DFT results

## RhCd2H (P4/mmm)
r2SCAN meta-GGA results
bulk elastic modulus: 83 GPa

## SrVF4 (Cmc21)
r2SCAN+U results
total magnetic moment per atom: 0.00 μB/atom

## tetragonal Ba2YCu3O6
r2SCAN meta-GGA results
computed E_gap: 0.12 eV
lab value: optical gap = 1.5 eV (single crystal, 300 K, approximate absorption edge, reflectance-derived optical conductivity)

## MnSnF8 (Cmmm)
r2SCAN+rVV10 results
crystal density: 4.62 g cm⁻³
energy relative to competing phases: 38 meV atom⁻¹
cohesive energy (E_coh): 4.00 eV/atom
lab value: MnSnF8 (phase not stated): density = 4.21 g/cm³ (powder, pycnometry)

## HfWIr2Si2 (Pmn21)
r2SCAN meta-GGA results
computed E_gap: 0.00 eV

## Cs2PdCl4 (P4/mmm)
r2SCAN+rVV10 results
formation energy: -1.69 eV/atom

## NaRuO2 (P-1), without spin polarization
r2SCAN+rVV10 results
crystal density: 6.19 g cm⁻³
cohesive energy (E_coh): 4.75 eV/atom

## PdF3 (R-3)
DFT (PBE) results
formation energy: -1.26 eV/atom
lab value: formation enthalpy = -1.25 eV/atom

## BaMg2Mo3O12 (P63/m)
r2SCAN+U results
crystal density: 3.52 g cm⁻³
energy relative to competing phases: 32 meV atom⁻¹

## AuIn (P6_3/mmc)
r2SCAN meta-GGA results
V/N: 22.3 A^3/atom

## Y4Fe3C3 (P-43n)
r2SCAN meta-GGA results
computed E_gap: 0.00 eV

## Tl2NiCrCl6 (P4/mmm)
r2SCAN+U results
crystal density: 5.15 g cm⁻³
energy relative to competing phases: 62 meV atom⁻¹
DOS(EF): 0.10 per eV per atom

## Mg3FeH6 (P6_3/mmc)
r2SCAN meta-GGA results
formation energy: -0.19 eV/atom

## BiSeBr (Pnma)
vdW-DF3-opt2 results
formation energy: -0.55 eV/atom

## RuCu4Zn2 (R-3m)
r2SCAN meta-GGA results
bulk elastic modulus: 164 GPa

## Sn6SiO8 (P6_3mc)
r2SCAN meta-GGA results
total magnetic moment per atom: 0.00 μB/atom